Calculated properties

Formula; Symmetry; Theory; Volume [Å3/atom]; experiment
hexagonal GaP; -; DFT-PBE; 21; GaP (F-43m): volume 20.24 Å³/atom (diffraction)
orthorhombic CuBiTeSe; Pmc2_1; DFT-PBE; 29; -